Simulation summary

KNaMg<sub>2</sub>F<sub>6</sub> in R3
functional: r2SCAN
electronic permittivity: 1.96
lowest optical vibration: 35 cm⁻¹
highest vibration at Γ, with the longitudinal shift: 587 cm⁻¹
polar coupling factor 1/ε∞ − 1/ε0: 0.411

Lu<sub>3</sub>BeB<sub>5</sub> in P-62m
functional: r2SCAN
volume: 12 Å³/atom

KCu<sub>3</sub>Te<sub>2</sub> in C2/m
functional: r²SCAN+rVV10
volume: 23 Å³/atom
lab value: volume 23.66 Å³/atom (diffraction)

triclinic LiHg₂AlCl₆ in No. 1
functional: r²SCAN+rVV10
density: 4.23 g/cm³
cohesive energy: 2.93 eV/atom

Ca<sub>2</sub>CeSi<sub>5</sub> in Amm2
functional: r2SCAN
density: 3.39 g/cm³
energy above competing phases: 44 meV/atom
cohesive energy: 4.46 eV/atom
states at Fermi level: 0.43 per eV per atom

Sr(HF<sub>2</sub>)F in P4/nmm, start: r²SCAN
functional: GW (G0W0@r²SCAN)
calculated band gap: 11.7 eV

CdIn<sub>3</sub>Sb<sub>4</sub> in P-43m
functional: PBEsol
logarithmic mean energy of the phonons that couple: 6.8 meV
product of λ and the phonons' mean square energy: 48 meV²

K<sub>3</sub>Be<sub>4</sub>(P<sub>3</sub>O<sub>10</sub>)(PO<sub>4</sub>)<sub>2</sub> in P2<sub>1</sub>2<sub>1</sub>2
functional: r2SCAN
electronic permittivity: 2.23

Ti2Mo3S10 in P3m1
functional: r2SCAN
plasmonic quality −ε1/ε2 at 633 nm: 0.00
reflectance at 633 nm: 32 %
transmittance of daylight through a film 10 nm thick: 45 %
contrast of the reflectance between polarisations at 633 nm: 9 points
redness a* less yellowness b*: 11

GaHF<sub>2</sub> in I4mm
functional: HSE06+D3
calculated least direct gap: 6.14 eV
density: 3.16 g/cm³
energy above competing phases: 131 meV/atom

HfZrN<sub>2</sub> in R-3m
functional: PBEsol
volume: 12 Å³/atom

Al<sub>2</sub>S<sub>3</sub> in R-3c
functional: HSE06
calculated band gap: 3.4 eV
lab value: Al2S3 (α, P61): band gap 4.1 eV (300 K)

NbNS in Pmmn
functional: r²SCAN+D4
hole mass in the lightest direction: 0.14 mₑ
hole mass in the heaviest direction: 2.18 mₑ
holes' distance to the next band at their edge: 0.35 eV
mean hole mass within the layers: 0.17 mₑ

KHfSe<sub>2</sub> in R-3m
functional: r2SCAN
density: 6.24 g/cm³
energy above competing phases: 31 meV/atom
cohesive energy: 4.54 eV/atom
states at Fermi level: 0.39 per eV per atom

LaCuZnSb<sub>2</sub> in P3m1
functional: r2SCAN
density: 6.66 g/cm³
energy above competing phases: 82 meV/atom
cohesive energy: 3.49 eV/atom
states at Fermi level: 0.03 per eV per atom

α-MgH<sub>2</sub> in P4<sub>2</sub>/mnm
functional: Boltzmann equation in r²SCAN
share of the lattice thermal conductivity that is tunnelling between modes at 300 K by the Boltzmann equation in r2SCAN: 0.0 %
mean lattice thermal conductivity in r2SCAN at 300 K: 37.6 W/(m K)
ratio of the best direction's lattice thermal conductivity to the worst's at 300 K by the Boltzmann equation in r2SCAN: 1.46
lattice thermal conductivity in its worst direction at 300 K by the Boltzmann equation in r2SCAN: 32.61 W/(m K)
mean width of the phonons, as a share of their frequency, at 300 K by the Boltzmann equation in r2SCAN: 0.9 %

Tl<sub>4</sub>SrV<sub>2</sub>O<sub>8</sub> in C2
functional: r²SCAN+rVV10
volume: 18 Å³/atom

Na2Te4O9 in P-1
functional: strained cells' levels (r²SCAN, without spin-orbit coupling)
holes' deformation potential: 0.6 eV

BiCd<sub>2</sub>VO<sub>6</sub> in Cmc2<sub>1</sub>
functional: r2SCAN
density: 6.87 g/cm³
energy above competing phases: -5 meV/atom
cohesive energy: 4.42 eV/atom

Ba<sub>2</sub>Ca<sub>2</sub>As in C2/m
functional: r2SCAN
net moment: 0.2 μB/atom

OsIrAl<sub>2</sub> in Fm-3m
functional: r2SCAN
phonon-limited resistivity at 300 K: 5 μΩ cm

BaAg<sub>2</sub>GeS<sub>4</sub> in I-42m
functional: a fit to the RPA's screening (on r²SCAN's bands)
inverse range of the screening: 1.28 Å⁻¹

cubic perovskite CsSrCl<sub>3</sub>
functional: r²SCAN+rVV10
density: 3.05 g/cm³
energy above competing phases: 36 meV/atom
cohesive energy: 4.01 eV/atom

chalcopyrite BeGeP<sub>2</sub>
functional: HSE06
calculated band gap: 1.6 eV

Hf(CN2)2 in Pbcn
functional: r2SCAN
volume: 16 Å³/atom

marcasite-type RuP<sub>2</sub> in Pnnm
functional: r2SCAN
calculated least direct gap: 1.12 eV

Tl<sub>2</sub>BeF<sub>4</sub> in P3
functional: r²SCAN, static, by perturbation theory
powder-averaged static d: 1.50 pm/V
largest static d for like polarisations: 2.12 pm/V

Tc<sub>3</sub>IrSi<sub>4</sub> in R3
functional: r2SCAN
volume: 13 Å³/atom

MgZnNF in P-6m2
functional: r2SCAN
density: 4.29 g/cm³
energy above competing phases: 220 meV/atom
cohesive energy: 3.65 eV/atom

Li<sub>2</sub>PbSn<sub>2</sub> in P4/mmm
functional: r2SCAN
density: 6.65 g/cm³
energy above competing phases: 32 meV/atom
cohesive energy: 2.73 eV/atom
states at Fermi level: 0.37 per eV per atom

Na(H<sub>2</sub>S)(SeH) in C2/m
functional: r²SCAN+rVV10, averaged at 300 K
mean hole mass: 6.45 mₑ

BaAuSi in P-6m2
functional: PBE
volume: 28 Å³/atom